compound	space group	case	functional	result	experiment
CaScAu2Ge2	P-3m1	-	DFT-LDA	calculated band gap 0.0 eV	-
Cd5BeS5Te	P3m1	-	DFT (PBEsol)	formation enthalpy -0.5 eV per atom	-
C12F8N4S2	C2/m	-	r2SCAN+D3(BJ)	formation enthalpy -0.3 eV per atom	-
NiPt4Al5	P3m1	-	r2SCAN meta-GGA	cell volume per atom 15 Å3/atom	-
Ba2SiSSe3	P21/m	-	GLLB-SC	calculated min. direct gap 4.331 eV	-
MgHg2Be2Te5	I-4m2	-	B3LYP	calculated band gap 2.0 eV	-
Ca2MgAg4Zn3	P-4m2	-	PET-MAD-S 1.6 (machine-learned potential)	bulk modulus K 54 GPa	-
Ta2Co	I4/mcm	-3% uniaxial strain along [110]	r2SCAN meta-GGA	cell volume per atom 15 Å3/atom	unstrained Ta2Co (I4/mcm): volume = 15.49 Å³/atom (diffraction)
MnB2	Pmmn	-	r2SCAN meta-GGA	crystal density 5.449 g cm⁻³; nearest-neighbor distance averaged over all atoms 1.880 Å; a-axis lattice constant 2.828 Å; b-axis length 4.319 Å; lattice constant c 3.820 Å; average nearest-neighbor distance at the 8-coordinate Mn site 2.102 Å	MnB2 (P6/mmm): density = 5.3 g/cm³
rock-salt KBr	Fm-3m	+3% uniaxial strain along [111]	PBEsol+D3(BJ)	mean electronic dielectric constant ε_∞ 2.603; directionally averaged long-wavelength refractive index 1.613; optical anisotropy Δn (n_e − n_o) 0.004	unstrained KBr (Fm-3m): refractive index = 1.5 (rounded value); unstrained KBr (NaCl structure, Fm-3m): electronic permittivity = 2.33 (square of refractive index)
FeMnNi3	Imm2	-	DFT (PBEsol)	cell volume per atom 11 Å3/atom	-
Sb4S3Se2Te	P3m1	-	rev-vdW-DF2	conduction-band effective mass 0.20 m_e	-